Computed values

crystal, symmetry, case, method, remark, result, expt.
MoNi5, "P-62m, #189", P = 20 GPa, LAK, -, density of states within about 0.2 eV of the Fermi energy 1.013 states/eV per atom, -
Ag2TeS, "Cmc21, #36", -, vdW-DF-cx, -, density of states within about 0.2 eV of the Fermi energy 0.156 states/eV per atom, -
Hf5Mo4, "P-3m1, #164", -, HSE06, -, formation energy 0.02 eV per atom, -
MgHg6Se5Te2, "R3m, #160", -, BLYP+D3(BJ), doubtful: it includes the strain energy of another functional's geometry, formation energy -0.33 eV per atom, -
In3Ga3PAs5, R3, +1% uniaxial strain along [0001], PBEsol, -, strain-induced change in total energy 0.885 meV/atom; uniaxial stress σ (positive in tension) 1.191 GPa, -
SnPtS3Te, "P3m1, #156", -, r2SCAN-L, -, density of states within about 0.2 eV of the Fermi energy 0.243 states/eV per atom, -
C5H5FIN, P21/m, at 1.5 GPa, HSE06+D3, -, calculated E_g (direct) 3.008 eV, -
C10H6Te2, "P-1, #2", (001) plane strained biaxially by -2.4%, r2SCAN+D3(BJ), -, mean atomic volume 12.1 Å³ per atom, "unstrained C10H6Te2 (P-1): volume = 13.11 Å³/atom (298 K, diffraction)"
MnAu8Cu2, C2/m, -1.5% biaxial strain in the (100) plane, r²SCAN, -, mean atomic volume 16.2 Å³ per atom, -
RbNbCl6, "C2/m, #12", same cell size and shape as RbVCl6, r²SCAN, -, effective mass of electrons 1.61 m_0, -
Mo4SeTe7, "P3m1, #156", (0001) plane strained biaxially by -2.4%, PBE0@PBE, -, calculated E_g (direct) 1.850 eV, -
MnGa2Al6, "P-62m, #189", -, PET-OMat-S (machine-learned potential), -, formation energy -0.09 eV per atom, -
AlAsS2, "P2/c, #13", -, PBEsol, -, density of states within about 0.2 eV of the Fermi energy 0.158 states/eV per atom, -
Bi4SSe3Te2, "R3m, #160", -, PET-OMAD-S+D3(BJ) (machine-learned potential), -, lowest ω_opt(Γ) (< 0 if imaginary) 23.94 1/cm, -
HfZr2VN4, "Cm, #8", -0.75% uniaxial deformation along [100], PET-OMat-S (machine-learned potential), -, mean atomic volume 11.2 Å³ per atom, -
LaCuGa, "P63/mmc, #194", -, LDA, -, mean atomic volume 20.5 Å³ per atom, -
MnFe6Ge, "P-6m2, #187", -, PBEsol, doubtful, magnetic moment 0.71 Bohr magnetons per atom, -
Pb2CoSbO6, "Fm-3m, #225", -, WC, -, density of states within about 0.2 eV of the Fermi energy 0.558 states/eV per atom; spin polarisation near the Fermi level -82.01 %; maximum atom-resolved spin moment 2.781 μB, -
Au7Ni2, "P-31m, #162", -, PBEsol, without LO-TO splitting, highest Γ-point phonon frequency 195 1/cm, -
Pb2SnZnS4, Pm, -, LDA, -, hole effective mass (harmonic mean over directions) 0.636 m_0, -
S, R-3, at 1.5 GPa, r2SCAN+D3(BJ), -, mean atomic volume 21.2 Å³ per atom, "S (R-3) at ambient pressure: volume = 23.56 Å³/atom (183 K, diffraction)"
Pd4NiCuGa2, "P4/mmm, #123", -, LDA, -, density of states within about 0.2 eV of the Fermi energy 0.443 states/eV per atom, -
Pd2C, "I4/mcm, #140", -, mBEEF, doubtful, density of states within about 0.2 eV of the Fermi energy 0.461 states/eV per atom, -
MgSiN2, Cm, on the lattice of MgGeN2, vdW-DF-cx, -, effective mass of electrons 0.29 m_0, -
IrCo3, "Imm2, #44", (001) plane strained biaxially by +0.8%, PBEsol, -, magnetic moment 1.28 Bohr magnetons per atom, -
Mn2SiSe4, "I-42m, #121", -, PBEsol, -, G_Hill 13.21 GPa; VRH-averaged elastic modulus E 34.55 GPa; maximum atom-resolved spin moment 3.975 μB; ν_H 0.307; v_L (polycrystal) 3.240 km/s, -
PuRh2Si2, "I4/mmm, #139", "(100) biaxial strain, ε_∥ = +3%, ε_⊥ = 0", PBEsol, not the ground state, magnetic moment 1.08 Bohr magnetons per atom, -
Li7Cu, "Fmmm, #69", same cell size and shape as Au7Cu, HSE12, -, calculated E_gap 0.00 eV, -
MgZnSe2, P3m1, +1.5% uniaxial strain along [0001], r²SCAN, -, mean atomic volume 24.6 Å³ per atom, -
CoPt6Ni5, "Cmmm, #65", -, PET-OMat-S (machine-learned potential), -, bulk modulus B_0 206 GPa, -
Pb4CdSe3Te2, "R-3m, #166", -, mBEEF, doubtful: it includes the strain energy of another functional's geometry, formation energy -0.46 eV per atom, -
VSiP, "P4/nmm, #129", -, SCAN, -, density of states within about 0.2 eV of the Fermi energy 0.183 states/eV per atom, -